r2SCAN predicts that orthorhombic Nb₅Ir (space group Cmmm, #65) has a magnetic moment of 0.00 μB per atom.
r2SCAN+rVV10 predicts that monoclinic Sb₂TeSe₂ (space group C2/m, #12) has a formation enthalpy of -0.23 eV/atom.
r2SCAN+rVV10, from the Fermi surface gives rhombohedral Ta₃Pd₂ (space group R-3m, #166) a ⟨ħω_p⟩ of 5.76 eV.
r2SCAN predicts that L12 NbRu₃ (space group Pm-3m, #221) has a current spin polarization (I_maj − I_min)/(I_maj + I_min) of 0.00 %, a smallest unscreened plasma frequency for any polarisation direction of 7.86 eV, a largest plasma energy ħω_p along any direction of 7.86 eV, a product of bulk resistivity and electron mean free path of 4.9 10⁻¹⁶ Ω m², a resistivity × electron MFP, best axis of 4.9 10⁻¹⁶ Ω m² and a ρ0λ along the worst transport axis of 4.9 10⁻¹⁶ Ω m².
HSE06, harmonic predicts that vanadium(IV) oxide(B) has a highest zone-centre mode wavenumber from HSE06 neglecting LO/TO splitting of 966 cm-1, a minimum phonon frequency ω_min from the HSE06 hybrid functional (negative if imaginary, otherwise 0) of -257 cm-1, a lowest HSE06 optical phonon frequency at Γ (negative if imaginary) of -257 cm-1, a wavenumber of the softest cell-doubling phonon with the HSE06 hybrid functional (negative when imaginary) of -254 cm-1 and a maximum phonon frequency (HSE06) of 1069 cm-1. When VO2 (low-temperature phase, P21/c) is measured, the highest zone-centre phonon is 710 cm⁻¹ (infrared-active, E perpendicular to a_m, infrared spectroscopy).
r2SCAN+U predicts that trigonal CuMn₂O₆ (space group P-31m, #162) has an incompressibility of 165 GPa.
HSE06, of the electrons alone, at long wavelengths predicts that monoclinic tristrontium aluminate (Sr₃Al₂O₆) (space group P2₁, #4) has a birefringence δ of 0.030 and a refractive index n of 1.681. In the lab, Sr3Al2O6 (Pa-3) shows a refractive index of 1.728 (powder, at 589 nm, grain immersion).
r2SCAN predicts that tetragonal LaRh₂GeP (space group P4/nmm, #129) has a magnetic moment of 0.00 μB per atom.